DFT results

We ran r2SCAN+U on tetragonal F6 K3 Ni1 (space group I4/mmm, #139) (remark: the magnetic order is undecided) and found that its net magnetic moment is 0.1 μB/atom. When monoclinic N6 Zn1 (space group C2, #5) is calculated with hybrid DFT (HSE06), the computed band gap is 5.0 eV. Experiment gives V2O5 (orthorhombic alpha-V2O5, Pmmn) an optical gap of 2.47 eV (powder, UV-Vis absorption). We ran an optimally tuned hybrid on V2O5 (space group C2/m) and found that its computed band gap is 3.9 eV. We ran r2SCAN+rVV10 on monoclinic ordered BaTe0.5Se1.5 (space group C2, #5) and found that its net magnetic moment is 0.0 μB/atom. When double perovskite Cs2KInF6 is calculated with hybrid DFT (HSE06), the net magnetic moment is 0.0 μB/atom. We ran DFT-PBEsol on tetragonal Al2 Cu9 Li5 Si4 (space group P-4m2, #115) and found that its volume is 12 Å³/atom. We ran DFT (r2SCAN) on hexagonal As2 Ca2 Cu1 Pd1 (space group P-6m2, #187) and found that its volume is 21 Å³/atom. When monoclinic In1 Na5 S4 (space group P2_1/m, #11) is calculated with DFT (r2SCAN), the formation energy is -1.2 eV/atom.